DFT results

At the DFT (PBEsol) level, Ti2Sr2O5 (space group P4/mmm) shows a mean atomic volume of 13.0 Å3/atom.
According to DFT (r2SCAN), Mn5C2 (space group C2/c) has a mean atomic volume of 10.3 Å3/atom. When it is measured, the volume is 9.66 Å³/atom (298 K, diffraction).
According to hybrid DFT (HSE06), HgCa2AsP (space group Cmc2_1) has a mean atomic volume of 24.7 Å3/atom.
According to DFT (r2SCAN), Ba6AuInN2 (space group P21/m) has a mean atomic volume of 34.5 Å3/atom.